Simulation summary

With r2SCAN meta-GGA, we obtain for monoclinic PbAg2Br4 in C2/m (remark: doubtful: it relaxed to a cell whose proportions differ from the given one's by over 8%) a volume of 31.6 Å³/atom.
With r2SCAN+D3(BJ)-ATM, we obtain for SrCdH2O2F2 in Pm a volume of 12.8 Å³/atom.
With r2SCAN meta-GGA, we obtain for NiAs-type BaO in P6_3/mmc a volume of 20.5 Å³/atom.
Calculations on cubic PdRuSi2 in Fm-3m with GGA-PBEsol yield a volume of 13.1 Å³/atom.
With BLYP, we obtain for rhombohedral AuLuTe2 in R-3m a volume of 38.5 Å³/atom.
Experiment gives Ca3NP (Pm-3m) a volume of 21.16 Å³/atom (diffraction). With GGA-PBEsol, we obtain for hexagonal Ca3NP in P6_3/mmc a volume of 20.6 Å³/atom.
With r2SCAN-L, we obtain for rhombohedral ordered Ba0.5Ca0.5S in R-3m a volume of 27.4 Å³/atom.
Calculations on tetragonal CoIrW2 in I4/mmm with DFT-LDA yield a volume of 13.6 Å³/atom.
Calculations on monoclinic ordered Cs0.75Rb1.25Te in Pm with GGA-PBEsol yield a volume of 47.2 Å³/atom.
Calculations on monoclinic CuMo3 in P2/m with AM05 yield a volume of 14.5 Å³/atom.
Calculations on tetragonal InV2 in I4/mmm (+3% [001] uniaxial strain) with PET-OMat-S (machine-learned potential) yield a volume of 16.5 Å³/atom.
With r2SCAN meta-GGA, we obtain for hexagonal IrBaTe in P-6m2 a volume of 28.8 Å³/atom.
With GGA-PBEsol, we obtain for Cs2SnGeF2Br4 in Pm a volume of 29.5 Å³/atom.
Calculations on orthorhombic Pb3S2Se in Cmcm with r2SCAN meta-GGA yield a volume of 27.7 Å³/atom.
Calculations on monoclinic InCd2CuSe4 in Cm (+1% (010) biaxial strain) with SevenNet-0 (machine-learned potential) yield a volume of 28.0 Å³/atom.
With PET-OMAD-S (machine-learned potential), we obtain for tetragonal Al2SiTe in I-42d a volume of 26.1 Å³/atom.